| Crystal | Space group | System | Theory | Result | measured |
|---|---|---|---|---|---|
| SrCa2Ga2 | I4/mmm | (100) surface, 12.1 Å film | vdW-DF | near-Fermi-level density of states (DOS, window half-width ≈ 0.2 eV) 0.826 states/eV per atom | - |
| SrTiO3 | R-3 | (11-20) surface, 10.7 Å film | PBEsol | conduction band minimum below the vacuum level 2.4 eV | SrTiO3 (perovskite, Pm-3m): electron affinity = 4.1 eV (single crystal) |